| Formula | Space group | Case | measured | Functional | Remark | Result |
|---|---|---|---|---|---|---|
| GeF₂ | P2₁2₁2₁ | -4.5% (100) biaxial strain | - | HSE06@PBE | - | computed minimum vertical band gap 5.584 eV |
| ordered Hf₀.₅Ti₀.₅Ge₀.₅Si₁.₅ | C2 | uniaxial [100] strain of +1% | - | PET-OMAD-S (machine-learned potential) | - | total energy per atom referenced to zero strain 1.160 meV per atom; uniaxial stress (tension positive) 2.413 GPa |
| zinc-blende CdO | - | -2% (110) biaxial strain | - | PBEsol | - | total energy per atom referenced to zero strain 4.207 meV per atom; direction-averaged in-plane stress σ_ip (positive for tension) -1.915 GPa |
| Ta₃Sb₂ | R3̄m | - | - | PBE | - | V/N 21.5 Å³/atom |
| Pt₃Ti₃GeSi₂ | P6̄2m | -1% (0001) biaxial strain | - | PET-OMat-S (machine-learned potential) | - | V/N 15.3 Å³/atom |
| CdPbSSe | R3m | - | - | PET-OMat-S (machine-learned potential) | - | V/N 29.8 Å³/atom |
| HfSnSiO₆ | P2 | -1% (001) biaxial strain | - | HSE06@PBE | - | computed minimum vertical band gap 5.162 eV |
| ordered Ge₁.₅Si₁.₅N₄ | R3̄m | - | - | PET-OMat-S (machine-learned potential) | without LO-TO splitting | highest Γ-point phonon frequency 853 cm^-1 |
| Cs2CO3 | P63/mcm | - | Cs2CO3 (P21/c): formation enthalpy -271.88 kcal/mol, or -1.965 eV/atom (298 K) | PBEsol | - | enthalpy of formation -1.73 eV/atom |
| hexagonal LaBr3 | P63/m | - | a = 7.965, c = 4.512 Å, density 5.1 g/cm³ | r2SCAN | - | length of lattice vector a 8.068 angstrom; length of lattice vector c 4.507 angstrom; D_calc 4.949 g/cm^3; average nearest-neighbor distance ⟨d_NN⟩ 3.101 angstrom |
| VTlCGe | R3m | - | - | PBEsol | - | hole effective mass (harmonic mean over directions) 1.208 mₑ |
| ordered Hg₀.₅Zn₀.₅S₀.₅Se₀.₅ | P3m1 | - | - | Stillinger-Weber (force field) | - | V/N 23.6 Å³/atom |
| rhombohedral Bi₂Se₃ | - | +1% (0001) biaxial strain | - | GFN1-xTB (tight binding) | - | minimum optical phonon frequency ω_min at the Γ point (imaginary modes negative) 46.14 cm^-1 |
| Ti₃SrBa₂O₉ | Cmmm | - | - | GLLB-SC | doubtful | hole effective mass (harmonic mean over directions) 2.772 mₑ |
| TiSc₃N₄ | Pm3̄m | uniaxial [111] strain of +3% | - | LDA | doubtful | mean density of states in a window of roughly ±0.2 eV centred on E_F 0.164 states/eV per atom |
| GeSi₅ | Imm2 | - | - | GFN1-xTB (tight binding) | - | V/N 22.4 Å³/atom |
| MgZn4SeTe4 | Imm2 | -2.4% uniaxial strain along [001] | - | PBE | - | V/N 29.0 Å³/atom |
| Ba2BiVO6 | Pm | - | - | HSE06 | - | largest atomic spin magnetic moment 0.494 Bohr magnetons |
| TaBiPb₂O₆ | Amm2 | (001) biaxial strain, ε_∥ = +2.4%, ε_⊥ = 0 | - | HSE06@PBE | - | computed energy gap 3.02 eV |
| ordered BeSe₀.₇₅S₁.₂₅ | P1 | - | - | PBE | - | electron effective mass m* 0.38 mₑ |
| HfMoS4 | P-6m2 | - | - | r²SCAN+D3(BJ) | - | enthalpy of formation -1.27 eV/atom |
| RuTiSr₂O₆ | P4/mmm | - | - | TPSS | - | computed energy gap 0.00 eV |
| HfMoN2 | P-3m1 | -1.6% biaxial strain in the (11-20) plane | - | r2SCAN | - | lattice strain Δd/d_0 of the (112̄0) planes 1.269 % |
| AlNi | P3̄m1 | - | AlNi (Pm-3m): volume 11.96 Å³/atom (diffraction) | r²SCAN+rVV10 | - | V/N 12.5 Å³/atom |
| Fe₂NaO₃ | P3̄m1 | uniaxial [11̄00] strain of +1.5% | - | PBEsol | not the ground state | computed energy gap 0.00 eV |
| TaLuO₄ | P4̄m2 | - | TaLuO4 (phase not stated): density 9.75 g/cm³ | PBEsol | - | length of lattice vector a 3.528 angstrom; D_calc 10.72 g/cm^3; average nearest-neighbor distance ⟨d_NN⟩ 2.067 angstrom |
| PbZnSiSe4 | I-4 | - | - | r2SCAN | - | hole effective mass (harmonic mean over directions) 0.765 mₑ |
| TaC | P63/mmc | started as wurtzite | TaC (Fm-3m): bulk modulus 330 GPa | LDA | - | compression modulus 282 GPa |
| GeBi₂Te₄ | I4̄m2 | - | GeBi2Te4 (hexagonal, R-3m): density 7.54 g/cm³ | PBEsol | - | length of lattice vector a 6.138 angstrom; length of lattice vector c 12.05 angstrom; D_calc 7.320 g/cm^3; average nearest-neighbor distance ⟨d_NN⟩ 3.003 angstrom |
| WS₂ | P6₃/mmc | - | volume 17.68 Å³/atom (diffraction) | GFN1-xTB (tight binding) | - | V/N 17.1 Å³/atom |
| MoVS2Se2 | P3m1 | +1.2% biaxial strain in the (0001) plane | - | LDA | - | net spin moment 0.11 μ_B/atom |
| GeC4Si3 | P3m1 | at 5 GPa | - | HSE06@PBE | - | computed minimum vertical band gap 3.674 eV |